tetragonal AgGaO4Sn (I-4)
functional: r2SCAN+D3(BJ)
enthalpy of formation: -1.35 eV per atom

monoclinic BaF6Te (C2/m), on the lattice of SrTeF6
functional: r2SCAN
remark: without LO-TO splitting
top zone-centre optical mode: 548 1/cm

orthorhombic HfTaV (Imma)
functional: HSE06
density of states N(E) averaged over approximately EF ± 0.2 eV: 1.548 states/eV per atom

tetragonal Ba3Ga2O6 (I4/mmm)
functional: HSE06
calculated VBM–CBM gap: 2.41 eV

orthorhombic CV3 (Cmcm)
functional: vdW-DF2
average volume per atom: 11.4 Å³ per atom

orthorhombic F2I2PdRb2 (Pmm2)
functional: PBEsol+DMFT
maximum long-time d-shell magnetic moment in the paramagnetic phase: 0.000 μ_B
maximum instantaneous local moment of a d shell: 0.817 μ_B

Ga2AlP2As (P-3m1), at 6 GPa
functional: HSE03
calculated VBM–CBM gap: 0.00 eV

corundum O3V2, -2% biaxial strain in the (11-20) plane
functional: HSE06
remark: doubtful: it relaxed to a cell whose proportions differ from the given one's by over 8%
average volume per atom: 9.9 Å³ per atom
measured: unstrained O3V2 (R-3c): volume = 9.88 Å³/atom (diffraction)